- wurtzite-derived Mg2PN3, -1% isotropic strain within the (100) plane: DFT-r2SCAN a 9.780 angstrom, unit cell dimension b 5.589 angstrom, c-axis length 4.645 angstrom, mass per unit volume 3.181 g/cm^3, nearest-neighbor distance averaged over all atoms 1.773 angstrom, smallest first-neighbour distance of nitrogen 1.614 angstrom; vs experiment: Mg2PN3 (Cmc21): a = 9.705 Å (powder X-ray diffraction, on the paper's own axes)
- ZrHf2Se4Te2 (P3m1): optB88-vdW N(E) within ~0.2 eV of EF 0.198 states/eV per atom
- Mg6HfO8 (No. 225): DFT-r2SCAN (remark: without LO-TO splitting) highest Γ-point phonon frequency 698 cm⁻¹
- Ga2B4As3Sb3 (No. 156), +1% isotropic strain within the (0001) plane: DFT-PBEsol (remark: doubtful: the gap is so narrow that the bands may be crossed or inverted) calculated minimum direct band gap 0.080 eV
- PbB2HfO6 (No. 148): DFT-PBEsol hole effective mass (harmonic mean over directions) 1.551 mₑ, shear modulus (VRH average) 47.42 GPa, E_Hill 124.9 GPa, elastic stiffness constant C11 253.7 GPa, elastic stiffness constant C12 89.85 GPa
- Ni5Sb (Cmmm): DFT-PBEsol (remark: without LO-TO splitting) highest Γ-point phonon frequency 271 cm⁻¹
- SrPdAuSi2 (No. 119), uniaxially strained by -2.4% along [110]: rev-vdW-DF2 cell volume per atom 19.0 Å3/atom
- TaZr2MoP4 (No. 25): DFT-HSE06 calculated bandgap 0.00 eV
- Sc2S3 (R-3c): rSCAN calculated bandgap 1.90 eV; vs experiment: Sc2S3 (Fddd): band gap 2.8 eV
- Ga4AlP2As3 (No. 160): DFT-PBEsol minimum optical phonon frequency ω_min at the Γ point (imaginary modes negative) 45.07 cm⁻¹
- LuAlNb2O8 (No. 8): DFT-HSE06 calculated minimum direct band gap 5.038 eV
- BeAg2SiTe4 (No. 82): revPBE0 calculated bandgap 2.42 eV
- chalcopyrite ZnSiN2, (110) in-plane biaxial strain of +3%, no out-of-plane cell relaxation: DFT-r2SCAN ΔE vs. the undeformed cell 28.46 meV atom⁻¹, ⟨σ∥⟩ (tension positive) 13.93 GPa
- Au2In2SnSb (R3m): DFT (LDA) calculated bandgap 0.00 eV
- LaAlSe2 (No. 31): optB88-vdW (remark: doubtful: it includes the strain energy of another functional's geometry) formation energy -1.43 eV atom⁻¹
- Y2In2GaN5 (No. 166): DFT-r2SCAN conduction-band effective mass 0.17 mₑ